r2SCAN+rVV10 gives MoReTe4 (R3m, #160) (remark: doubtful: it includes the strain energy of another functional's geometry) a ΔHf of -0.05 eV per atom.
PBE+D3(BJ) predicts that Ta2WMoS8 (Pmm2) (+0.8% uniaxial strain along [100]) has a maximum first-shell Ta–neighbour separation r_max of 2.461 Å and an average transverse strain of -0.133 %.
PBEsol gives KScMo2O8 (P-3m1, #164) (at 1.5 GPa) (remark: without LO-TO splitting) a highest-frequency Γ mode without LO–TO splitting of 980 cm-1.
SevenNet-l3i5 (machine-learned potential) predicts that Ag2BC2 (I4/mmm, #139) has a wavenumber of the lowest-lying optical phonon at the Brillouin zone centre (negative if imaginary) of 35.53 cm-1.
PBEsol predicts that HfVCSi (R3m) (at 5 GPa) has a volume change of -2.631 %.
PBEsol gives Sr2HfSiO6 (P4/mmm, #123) (at 5 GPa) a length of lattice vector a of 3.940 Å, a c-axis length of 7.489 Å, a mass density of 6.826 g/cm^3, a nearest-neighbor distance averaged over all atoms of 2.014 Å and a mean bond length between the Si site and its 6 nearest neighbours of 1.875 Å.
SevenNet-l3i5+D3(BJ) (machine-learned potential) gives Pb2ScSbO6 (Amm2, #38) (remark: without LO-TO splitting) a highest-frequency Γ mode without LO–TO splitting of 707 cm-1.
r²SCAN predicts that WTeO6 (P21, #4) has a ΔHf of -1.59 eV per atom.
HSE03 gives rhombohedral BiFeO3 (R3c) (+3% uniaxial strain along [0001], other dimensions held) (remark: not the ground state) a net magnetic moment μ of 1.00 μ_B/atom. When BiFeO3 (perovskite) is measured, the saturation moment per atom is 0.01 μB (in a saturating field, 5 K, weak ferromagnetism of canted antiferromagnet, epitaxial film, SQUID magnetometry).
PBE gives auricupride (AuCu3) (at 12 GPa) a cell volume per atom of 12.6 Å3/atom. When AuCu3 (Pm-3m) at ambient pressure is measured, the volume is 13.08 Å³/atom (diffraction).
RPBE gives NiCuIn (P3m1, #156) (at 5 GPa) an average DOS within approximately ±0.4 eV of the Fermi level of 0.486 states/eV per atom.
r²SCAN gives HfSi3O8 (Fmm2, #42) an electron effective mass m* of 0.67 m_0.
SevenNet-0 (machine-learned potential) gives LuAlO3 (R3m) a shear modulus (VRH average) of 81.83 GPa, a Hill Young's modulus EH of 213.7 GPa, an elastic stiffness coefficient c11 of 266.6 GPa, an elastic stiffness coefficient c12 of 129.8 GPa, an elastic stiffness coefficient c13 of 142.8 GPa and an elastic stiffness coefficient c33 of 292.0 GPa.
PBEsol gives calcite-type SrCO3 (R-3c, #167) (+3% uniaxial strain along [1-100], other dimensions held) (remark: doubtful) a hole effective mass (harmonic mean over directions) of 2.509 m_0.
PBEsol gives W7Co (C2/m) (remark: not the ground state) an average DOS within approximately ±0.2 eV of the Fermi level of 0.705 states/eV per atom, a spin polarization around the Fermi energy of -15.91 % and a highest spin magnetic moment among all atomic sites of 1.426 μ_B.
PBE+U predicts that Co3P2O9 (I4cm, #108) has a ΔHf of -1.96 eV per atom.